Formula  Space group  Case  Method  Remark  Result  measured
ordered In0.5Ga0.5S  #15  -  DFT (PBEsol)  -  hole effective mass (harmonic mean over directions) 0.466 m_e; shear modulus (VRH average) 10.83 GPa; E_VRH 28.08 GPa; Poisson's ratio (Voigt–Reuss–Hill average) 0.296; speed of sound (longitudinal, polycrystalline) 2.905 km s⁻¹  -
cubic zirconium trialuminide  -  -  optB88-vdW  -  atomic volume 17.3 Å^3/atom  ZrAl3 (I4/mmm): volume 17.28 Å³/atom (diffraction)
In4As3Bi  P-43m  -  r2SCAN meta-GGA  -  lowest zone-centre optic mode frequency (negative when imaginary) 40.50 cm⁻¹  -
Sn2Na2O5  #12  -  PBE0  -  calculated minimum direct band gap 3.571 eV  -
Pt3NiAs8  #148  -  r2SCAN meta-GGA  -  ΔHf -0.51 eV/atom  -
Ti2ZrN3  #123  -  DFT-LDA  -  density of states N(E) averaged over approximately EF ± 0.4 eV 0.409 states/eV per atom  -
MoZrTe4  #59  -  r2SCAN+rVV10  without LO-TO splitting  maximum zone-center phonon frequency (no LO-TO splitting) 243 cm⁻¹  -
L12 Pd3Fe  #221  -  HSE12  -  calculated E_gap 0.00 eV  band gap 0 eV (a metal, no gap)
Co4Mn3Ge2  #164  -  PET-OMat-S (machine-learned potential)  -  ΔHf -0.17 eV/atom  -
Ca4N2ClI  P-6m2  -1% uniaxial strain along [11-20]  GW (G₀W₀@r2SCAN)  -  calculated E_gap 3.79 eV  -
Cu2RbCs3P2  #6  -3.6% (100) biaxial strain  r2SCAN+D4  doubtful  mean high-frequency relative permittivity 6.187; n_avg (long-wavelength limit, mean over directions) 2.487  -
HfMoS3Te  P3m1  at 3 GPa  r2SCAN+D3(BJ)  -  lowest zone-centre optic mode frequency (negative when imaginary) 30.34 cm⁻¹  -
Cu2CaO4  #88  -  DFT (PBEsol)  -  atomic volume 10.8 Å^3/atom  -
Bi2Te3  R-3c  -  DFT (PBEsol)  -  atomic volume 37.3 Å^3/atom  Bi2Te3 (R-3m): volume 33.87 Å³/atom (diffraction)
Y2Cu2GeSn  #187  -  DFT-LDA  -  atomic volume 19.2 Å^3/atom  -
TiCu4Te4  #121  -0.75% uniaxial strain parallel to [110]  DFT (PBEsol)  doubtful  mean high-frequency relative permittivity 13.76; n_avg (long-wavelength limit, mean over directions) 3.709  -